Computed values

r2SCAN meta-GGA run on monoclinic Li2Ge2S3 (space group C2/m) finished: theoretical smallest direct gap = 1.355 eV
evGW@r2SCAN run on tetragonal Ba2ZrSnO6 (space group P4/mmm) finished: theoretical smallest direct gap = 6.265 eV [experimental value: BaZr0.5Sn0.5O3 (alloy, Pm-3m): band gap = 4.2 eV (UV-vis diffuse reflectance at room temperature)]
HLE17 run on monoclinic C4H3BrN2 (space group P2_1/c), at 4 GPa finished: theoretical smallest direct gap = 3.559 eV
rev-vdW-DF2 run on trigonal SnPtS4 (space group P3m1), -3% biaxial strain in the (0001) plane finished: theoretical smallest direct gap = 1.601 eV
r2SCAN0 run on trigonal TiPd2O6 (space group P-31m) finished: theoretical smallest direct gap = 3.459 eV
HSE06 hybrid DFT run on triclinic CaGe2O5, -0.75% biaxial strain in the (001) plane finished: theoretical smallest direct gap = 4.753 eV, energy relative to the unstrained cell = 1.279 meV/atom, mean in-plane stress, positive in tension = -2.044 GPa
HSE06+D3 run on tetragonal SrSb4O6Br2 (space group I4/mmm), +1.5% biaxial strain in the (001) plane, other dimensions held finished: theoretical smallest direct gap = 1.418 eV, energy relative to the unstrained cell = 5.078 meV/atom, mean in-plane stress, positive in tension = 3.127 GPa
B1WC run on orthorhombic ordered In0.8Al0.2P0.4Sb0.6 (space group Imm2) finished: theoretical smallest direct gap = 0.630 eV